First-principles data

| compound | symmetry | measured | functional | atomic volume [A^3/atom] |
|---|---|---|---|---|
| Cs2 O7 Pb4 | P-3 | - | r2SCAN meta-GGA | 21.2 |
| Na1 O6 Sc1 Ti2 | R3 | - | r2SCAN meta-GGA | 11.1 |
| Cs1 O1 Rb1 | Pnma | - | r2SCAN meta-GGA | 28.8 |
| Cr3 S4 V1 | P-1 | - | r2SCAN meta-GGA | 16.4 |
| Cl5 Mn1 Tl2 | P4/mmm | - | r2SCAN+U+rVV10 | 28.2 |
| Fe4 Nb1 Ti1 | F-43m | - | r2SCAN meta-GGA | 13.4 |
| Ba3Pd2O7 | I4/mmm | - | r2SCAN meta-GGA | 14.6 |
| antiperovskite Sr3PbN | - | - | r2SCAN meta-GGA | 29.0 |
| ordered Ba0.5Ca0.5SO4 | P-3m1 | - | r2SCAN meta-GGA | 15.9 |
| B2 Co2 Mg1 Ni1 | P6222 | - | r2SCAN meta-GGA | 9.7 |
| Ga1 Gd1 Mo1 O6 | P21 | - | r2SCAN meta-GGA | 12.1 |
| RbBa2Ta3O10 | Amm2 | - | r2SCAN meta-GGA | 14.5 |
| Fe2 Mg1 O6 Si1 | P-1 | - | DFT (PBE) | 10.8 |
| ordered H3O5K0.75Li0.25S | P1 | - | r2SCAN+rVV10 | 10.6 |
| KNbMoO6 | P21/m | - | r2SCAN meta-GGA | 13.8 |
| LiTi2Pt3As3 | P3m1 | - | r2SCAN meta-GGA | 17.6 |
| Br1 Tl1 | P-6m2 | Br1 Tl1 (Pm-3m): volume = 31.52 Å³/atom (diffraction) | vdW-DF-cx | 35.2 |
| Ca2IrSi | Amm2 | - | r2SCAN meta-GGA | 24.1 |
| Rb3La(O2)3 | P-62m | - | HSE06 hybrid DFT | 23.1 |
| Ti2Co3Sn2 | R-3m | - | r2SCAN meta-GGA | 15.1 |
| BiCmBr6 | P21/m | - | r2SCAN+rVV10 | 29.5 |
| CoFeSe2 | P-4m2 | - | r2SCAN+rVV10 | 20.2 |
| B2 Ba1 Rh3 | P6/mmm | - | r2SCAN meta-GGA | 14.1 |
| F4 Sn1 | Ccce | F4 Sn1 (I4/mmm): volume = 13.01 Å³/atom (diffraction) | r2SCAN+rVV10 | 11.6 |